When an In atom occupying a Sn lattice site in Sn₃ZnZr₅ in P6₃/mcm (1 in 12) is calculated with WC (remark: doubtful: it includes the strain energy of another functional's geometry), the substitution energy is 0.91 eV.
We ran HSE on La substituting for Ta (site 1 of 2) in 6R-TaSe2 in R3m (1 in 8) (remark: doubtful: it includes the strain energy of another functional's geometry) and found that its substitution energy is -0.27 eV.
When an isolated sheet of CrSiTe₃ in R3̄ (2 layers) is calculated with rSCAN, the theoretical band gap is 0.65 eV. In experiments on bulk CrSiTe3 (layered rhombohedral R-3), the band gap is 0.4 eV (single crystal, 300 K, UV-visible absorption).
We ran r²SCAN on Cu₅Pd₆V in C2/m and found that its density of states within about 0.4 eV of the Fermi level is 0.576 states/eV per atom.